monoclinic potassium tetratitanate (space group C2/m, monoclinic) / HSE06 / computed band gap Eg 4.82 eV; vs lab value: band gap 3.54 eV (optical absorption edge)